Q: What does DFT-r2SCAN give for Heusler Ru2FeSi (in the Ru2GeSi lattice)?
A: The magnetization M is 1.03 μB/atom.

Q: What does DFT (LDA) give for Ca3SnI8 [P3m1, trigonal]?
A: The electron effective mass m* is 0.38 mₑ.

Task: estimate the MACE-MPA-0+D3(BJ) (machine-learned potential) result for alpha-quartz germanium dioxide [P3121, trigonal].
Answer: atomic volume 13.8 Å³/atom
As measured, it has a volume of 13.54 Å³/atom (298 K, diffraction).

Task: estimate the DFT-PBEsol result for SnZrO3 [Pm-3m, cubic] (Pmmm initial structure).
Answer: atomic volume 14.1 Å³/atom

Task: estimate the DFT (LDA) result for NbRu3O8 [Cmmm].
Answer: computed electronic band gap 0.00 eV

Task: estimate the PET-OMAD-S (machine-learned potential) result for ZrHf2TiS8 [C222, orthorhombic] (+1% uniaxial deformation along [001]).
Answer: atomic volume 21.6 Å³/atom

Q: What does HSE06@PBE give for InGa2P3 [P3m1] (-3.6% biaxial strain in the (11-20) plane)?
A: The computed minimum direct band gap is 1.550 eV.

Task: estimate the LAK result for Ga3PAs2 [P63mc, hexagonal].
Answer: hole conductivity effective mass (directional harmonic mean) 0.222 mₑ

Q: What does AM05 give for MgHgZnTe3 [Pm, monoclinic] (remark: doubtful: it includes the strain energy of another functional's geometry)?
A: The total energy with respect to the P3m1 configuration with 33% unlike-atom pairs is 1.362 meV per atom.

Q: What does PBE+U give for Li4MnTeO6 [C2, monoclinic]?
A: The formation enthalpy is -2.11 eV atom⁻¹.

Q: What does HSE03 give for GaB3SbN3 [R3m]?
A: The computed minimum direct band gap is 4.011 eV.

Q: What does DFT-PBE give for AlB2N3 [Imm2, orthorhombic] (under +1.5% shear between [010] and [001]) (remark: doubtful)?
A: The hole conductivity effective mass (directional harmonic mean) is 0.758 mₑ.

Q: What does DFT-PBEsol give for Li4MgZnSiGeO8 [Pm, monoclinic]?
A: The atomic volume is 10.4 Å³/atom.

Q: What does HSE06@PBE give for InGa2AlAs4 [Pm, monoclinic] (+0.8% uniaxial deformation along [010])?
A: The computed electronic band gap is 1.26 eV.

Q: What does LAK give for Mo2Al [I4/mmm, tetragonal] (in the Cr2Al lattice)?
A: The mean density of states in a window of roughly ±0.2 eV centred on E_F is 0.914 states/eV per atom and the average v_F is 3.288 10⁵ m/s.

Task: estimate the MACE-MPA-0 (machine-learned potential) result for tetragonal perovskite rubidium tantalate (remark: without LO-TO splitting).
Answer: top zone-centre optical mode 552 cm⁻¹